Simulation summary

epsilon-In$_2$S$_3$ by Boltzmann equation in r2SCAN → ratio of coherence conductivity κ$_c$ to total lattice thermal conductivity κ$_L$ at 300 K (BTE with the r2SCAN functional) 6.10 %, ratio of largest to smallest principal lattice thermal conductivity at 300 K from the phonon Boltzmann equation at the r²SCAN level 1.27, r2SCAN BTE phonon thermal conductivity κ$_{ph}$ in the direction of poorest heat conduction at 300 K 3.49 W/mK, average phonon broadening relative to mode frequency at 300 K from the BTE with the r2SCAN functional 2.98 %, r2SCAN direction-averaged lattice thermal conductivity κ$_L$ at 300 K 3.81 W/mK
chalcopyrite AlCuS$_2$ (space group No. 122) by Boltzmann equation in r2SCAN → ratio of coherence conductivity κ$_c$ to total lattice thermal conductivity κ$_L$ at 300 K (BTE with the r2SCAN functional) 1.81 %, ratio of largest to smallest principal lattice thermal conductivity at 300 K from the phonon Boltzmann equation at the r²SCAN level 1.03, r2SCAN BTE phonon thermal conductivity κ$_{ph}$ in the direction of poorest heat conduction at 300 K 6.90 W/mK, average phonon broadening relative to mode frequency at 300 K from the BTE with the r2SCAN functional 2.39 %, r2SCAN direction-averaged lattice thermal conductivity κ$_L$ at 300 K 7.1 W/mK
TlYP2Se6 (space group P21) by Boltzmann equation in r2SCAN → ratio of coherence conductivity κ$_c$ to total lattice thermal conductivity κ$_L$ at 300 K (BTE with the r2SCAN functional) 20.95 %, ratio of largest to smallest principal lattice thermal conductivity at 300 K from the phonon Boltzmann equation at the r²SCAN level 2.05, κ$_{lat}$ along the lowest-conductivity axis (T = 300 K, r²SCAN) 0.307 W/mK, average phonon broadening relative to mode frequency at 300 K from the BTE with the r2SCAN functional 2.85 %, orientation-averaged phonon thermal conductivity at 300 K from r²SCAN Boltzmann transport calculations 0.51 W/mK
CsN$_2$V (space group No. 227) by Boltzmann equation in r2SCAN → ratio of coherence conductivity κ$_c$ to total lattice thermal conductivity κ$_L$ at 300 K (BTE with the r2SCAN functional) 15.00 %, ratio of largest to smallest principal lattice thermal conductivity at 300 K from the phonon Boltzmann equation at the r²SCAN level 1.00, r2SCAN BTE phonon thermal conductivity κ$_{ph}$ in the direction of poorest heat conduction at 300 K 8.24 W/mK, average phonon broadening relative to mode frequency at 300 K from the BTE with the r2SCAN functional 2.40 %, r2SCAN direction-averaged lattice thermal conductivity κ$_L$ at 300 K 8.2 W/mK
Ga$_4$GeSb$_2$Te (space group No. 121) by Boltzmann equation in r2SCAN → ratio of coherence conductivity κ$_c$ to total lattice thermal conductivity κ$_L$ at 300 K (BTE with the r2SCAN functional) 0.77 %, ratio of largest to smallest principal lattice thermal conductivity at 300 K from the phonon Boltzmann equation at the r²SCAN level 1.08, κ$_{lat}$ along the lowest-conductivity axis (T = 300 K, r²SCAN) 12.4 W/mK, average phonon broadening relative to mode frequency at 300 K from the BTE with the r2SCAN functional 0.72 %, orientation-averaged phonon thermal conductivity at 300 K from r²SCAN Boltzmann transport calculations 13.07 W/mK
CuCdAlTe3 (space group Cm) by Boltzmann equation in r2SCAN → ratio of coherence conductivity κ$_c$ to total lattice thermal conductivity κ$_L$ at 300 K (BTE with the r2SCAN functional) 1.00 %, ratio of largest to smallest principal lattice thermal conductivity at 300 K from the phonon Boltzmann equation at the r²SCAN level 1.28, r2SCAN BTE phonon thermal conductivity κ$_{ph}$ in the direction of poorest heat conduction at 300 K 4.89 W/mK, average phonon broadening relative to mode frequency at 300 K from the BTE with the r2SCAN functional 1.50 %, orientation-averaged phonon thermal conductivity at 300 K from r²SCAN Boltzmann transport calculations 5.42 W/mK
hexagonal YGaO3 (space group P63cm) by Boltzmann equation in r2SCAN → ratio of coherence conductivity κ$_c$ to total lattice thermal conductivity κ$_L$ at 300 K (BTE with the r2SCAN functional) 7.00 %, ratio of largest to smallest principal lattice thermal conductivity at 300 K from the phonon Boltzmann equation at the r²SCAN level 1.54, r2SCAN BTE phonon thermal conductivity κ$_{ph}$ in the direction of poorest heat conduction at 300 K 9.55 W/mK, mean relative phonon linewidth at 300 K (r2SCAN) 2.8 %, orientation-averaged phonon thermal conductivity at 300 K from r²SCAN Boltzmann transport calculations 11.27 W/mK
inverse trirutile Cr$_2$O$_6$Te by Boltzmann equation in r2SCAN → ratio of coherence conductivity κ$_c$ to total lattice thermal conductivity κ$_L$ at 300 K (BTE with the r2SCAN functional) 1.00 %, average phonon broadening relative to mode frequency at 300 K from the BTE with the r2SCAN functional 0.50 %
BiSbTe$_3$ (space group No. 10) by Boltzmann equation in r2SCAN+rVV10 → ratio of coherence conductivity κ$_c$ to total lattice thermal conductivity κ$_L$ at 300 K (BTE with the r2SCAN functional) 10.00 %, ratio of largest to smallest principal lattice thermal conductivity at 300 K from the phonon Boltzmann equation at the r²SCAN level 3.59, r2SCAN BTE phonon thermal conductivity κ$_{ph}$ in the direction of poorest heat conduction at 300 K 0.52 W/mK, average phonon broadening relative to mode frequency at 300 K from the BTE with the r2SCAN functional 2.90 %, orientation-averaged phonon thermal conductivity at 300 K from r²SCAN Boltzmann transport calculations 1.39 W/mK [expt.: BiSbTe3 (R-3m): thermal conductivity = 1 W/(m K) (lattice part, p-type)]
Hg₂Ge₂AsP₃ (space group C2) by Boltzmann equation in r2SCAN → ratio of coherence conductivity κ$_c$ to total lattice thermal conductivity κ$_L$ at 300 K (BTE with the r2SCAN functional) 2.77 %, average phonon broadening relative to mode frequency at 300 K from the BTE with the r2SCAN functional 1.49 %
ilmenite-type O$_3$TiZn (space group No. 148) by Boltzmann equation in r2SCAN → ratio of coherence conductivity κ$_c$ to total lattice thermal conductivity κ$_L$ at 300 K (BTE with the r2SCAN functional) 9.24 %, lattice thermal conductivity anisotropy κ$_{max}$/κ$_{min}$ at 300 K (r2SCAN) 1.23, κ$_{lat}$ along the lowest-conductivity axis (T = 300 K, r²SCAN) 5.23 W/mK, mean relative phonon linewidth at 300 K (r2SCAN) 3.2 %, orientation-averaged phonon thermal conductivity at 300 K from r²SCAN Boltzmann transport calculations 6.04 W/mK
MgO$_6$SiTe (space group No. 163) by Boltzmann equation in r2SCAN → ratio of coherence conductivity κ$_c$ to total lattice thermal conductivity κ$_L$ at 300 K (BTE with the r2SCAN functional) 1.58 %, ratio of largest to smallest principal lattice thermal conductivity at 300 K from the phonon Boltzmann equation at the r²SCAN level 2.60, r2SCAN BTE phonon thermal conductivity κ$_{ph}$ in the direction of poorest heat conduction at 300 K 7.72 W/mK, average phonon broadening relative to mode frequency at 300 K from the BTE with the r2SCAN functional 0.95 %, r2SCAN direction-averaged lattice thermal conductivity κ$_L$ at 300 K 15.9 W/mK
cubic AsB (space group No. 216) by Boltzmann equation in r2SCAN → ratio of coherence conductivity κ$_c$ to total lattice thermal conductivity κ$_L$ at 300 K (BTE with the r2SCAN functional) 0.04 %, ratio of largest to smallest principal lattice thermal conductivity at 300 K from the phonon Boltzmann equation at the r²SCAN level 1.00, κ$_{lat}$ along the lowest-conductivity axis (T = 300 K, r²SCAN) 1408.40 W/mK, average phonon broadening relative to mode frequency at 300 K from the BTE with the r2SCAN functional 0.03 %, orientation-averaged phonon thermal conductivity at 300 K from r²SCAN Boltzmann transport calculations 1408.43 W/mK [expt.: thermal conductivity = 1200 W/(m K) (zincblende, single crystal, two-step CVT growth)]
Cd$_2$S$_4$Si (space group No. 121) by Boltzmann equation in r2SCAN+rVV10 → ratio of coherence conductivity κ$_c$ to total lattice thermal conductivity κ$_L$ at 300 K (BTE with the r2SCAN functional) 1.84 %, ratio of largest to smallest principal lattice thermal conductivity at 300 K from the phonon Boltzmann equation at the r²SCAN level 1.46, r2SCAN BTE phonon thermal conductivity κ$_{ph}$ in the direction of poorest heat conduction at 300 K 3.29 W/mK, average phonon broadening relative to mode frequency at 300 K from the BTE with the r2SCAN functional 1.75 %, orientation-averaged phonon thermal conductivity at 300 K from r²SCAN Boltzmann transport calculations 3.79 W/mK
β-InSe by Boltzmann equation in r2SCAN+rVV10 → ratio of coherence conductivity κ$_c$ to total lattice thermal conductivity κ$_L$ at 300 K (BTE with the r2SCAN functional) 0.43 %, ratio of largest to smallest principal lattice thermal conductivity at 300 K from the phonon Boltzmann equation at the r²SCAN level 7.18, r2SCAN BTE phonon thermal conductivity κ$_{ph}$ in the direction of poorest heat conduction at 300 K 1.68 W/mK, average phonon broadening relative to mode frequency at 300 K from the BTE with the r2SCAN functional 0.90 %, orientation-averaged phonon thermal conductivity at 300 K from r²SCAN Boltzmann transport calculations 8.58 W/mK [expt.: InSe (R3m): thermal conductivity = 8.5 W/(m K) (in the basal plane, 295 K, beam-offset time-domain thermoreflectance)]
AgZnInTe3 (space group Cm) by Boltzmann equation in r2SCAN → ratio of coherence conductivity κ$_c$ to total lattice thermal conductivity κ$_L$ at 300 K (BTE with the r2SCAN functional) 2.43 %, lattice thermal conductivity anisotropy κ$_{max}$/κ$_{min}$ at 300 K (r2SCAN) 1.25, κ$_{lat}$ along the lowest-conductivity axis (T = 300 K, r²SCAN) 2.28 W/mK, mean relative phonon linewidth at 300 K (r2SCAN) 2.7 %, orientation-averaged phonon thermal conductivity at 300 K from r²SCAN Boltzmann transport calculations 2.54 W/mK
beta-AlLi$_5$O$_4$ by Boltzmann equation in r2SCAN → ratio of coherence conductivity κ$_c$ to total lattice thermal conductivity κ$_L$ at 300 K (BTE with the r2SCAN functional) 7.74 %, lattice thermal conductivity anisotropy κ$_{max}$/κ$_{min}$ at 300 K (r2SCAN) 1.35, κ$_{lat}$ along the lowest-conductivity axis (T = 300 K, r²SCAN) 7.69 W/mK, mean relative phonon linewidth at 300 K (r2SCAN) 2.3 %, orientation-averaged phonon thermal conductivity at 300 K from r²SCAN Boltzmann transport calculations 9.06 W/mK
F$_6$InSc (space group No. 148) by Boltzmann equation in r2SCAN → ratio of coherence conductivity κ$_c$ to total lattice thermal conductivity κ$_L$ at 300 K (BTE with the r2SCAN functional) 12.19 %, ratio of largest to smallest principal lattice thermal conductivity at 300 K from the phonon Boltzmann equation at the r²SCAN level 1.40, r2SCAN BTE phonon thermal conductivity κ$_{ph}$ in the direction of poorest heat conduction at 300 K 2.81 W/mK, average phonon broadening relative to mode frequency at 300 K from the BTE with the r2SCAN functional 4.10 %, r2SCAN direction-averaged lattice thermal conductivity κ$_L$ at 300 K 3.19 W/mK
AsCaCu (space group No. 194) by Boltzmann equation in r2SCAN → ratio of coherence conductivity κ$_c$ to total lattice thermal conductivity κ$_L$ at 300 K (BTE with the r2SCAN functional) 2.60 %, ratio of largest to smallest principal lattice thermal conductivity at 300 K from the phonon Boltzmann equation at the r²SCAN level 1.89, r2SCAN BTE phonon thermal conductivity κ$_{ph}$ in the direction of poorest heat conduction at 300 K 3.45 W/mK, average phonon broadening relative to mode frequency at 300 K from the BTE with the r2SCAN functional 1.37 %, orientation-averaged phonon thermal conductivity at 300 K from r²SCAN Boltzmann transport calculations 5.50 W/mK
pseudobrookite-type Al$_2$O$_5$Ti by Boltzmann equation in r2SCAN → ratio of coherence conductivity κ$_c$ to total lattice thermal conductivity κ$_L$ at 300 K (BTE with the r2SCAN functional) 6.70 %, mean relative phonon linewidth at 300 K (r2SCAN) 2.4 %
AgCuAl2S4 (space group I-42m) by Boltzmann equation in r2SCAN → ratio of coherence conductivity κ$_c$ to total lattice thermal conductivity κ$_L$ at 300 K (BTE with the r2SCAN functional) 4.62 %, lattice thermal conductivity anisotropy κ$_{max}$/κ$_{min}$ at 300 K (r2SCAN) 2.2, κ$_{lat}$ along the lowest-conductivity axis (T = 300 K, r²SCAN) 1.84 W/mK, mean relative phonon linewidth at 300 K (r2SCAN) 3.3 %, orientation-averaged phonon thermal conductivity at 300 K from r²SCAN Boltzmann transport calculations 3.32 W/mK
zircon-type LuO$_4$V by Boltzmann equation in r2SCAN → ratio of coherence conductivity κ$_c$ to total lattice thermal conductivity κ$_L$ at 300 K (BTE with the r2SCAN functional) 4.99 %, ratio of largest to smallest principal lattice thermal conductivity at 300 K from the phonon Boltzmann equation at the r²SCAN level 1.21, r2SCAN BTE phonon thermal conductivity κ$_{ph}$ in the direction of poorest heat conduction at 300 K 6.44 W/mK, average phonon broadening relative to mode frequency at 300 K from the BTE with the r2SCAN functional 2.30 %, r2SCAN direction-averaged lattice thermal conductivity κ$_L$ at 300 K 6.88 W/mK [expt.: thermal conductivity = 7.5 W/(m K) (single crystal, along a, undoped, approximate literature average)]
CdMoN$_2$ (space group No. 194) by Boltzmann equation in r2SCAN → ratio of coherence conductivity κ$_c$ to total lattice thermal conductivity κ$_L$ at 300 K (BTE with the r2SCAN functional) 0.99 %, average phonon broadening relative to mode frequency at 300 K from the BTE with the r2SCAN functional 1.23 %
BCa$_3$O$_3$P (space group No. 194) by Boltzmann equation in r2SCAN+rVV10 → ratio of coherence conductivity κ$_c$ to total lattice thermal conductivity κ$_L$ at 300 K (BTE with the r2SCAN functional) 8.29 %, ratio of largest to smallest principal lattice thermal conductivity at 300 K from the phonon Boltzmann equation at the r²SCAN level 1.13, r2SCAN BTE phonon thermal conductivity κ$_{ph}$ in the direction of poorest heat conduction at 300 K 3.62 W/mK, average phonon broadening relative to mode frequency at 300 K from the BTE with the r2SCAN functional 2.19 %, orientation-averaged phonon thermal conductivity at 300 K from r²SCAN Boltzmann transport calculations 3.78 W/mK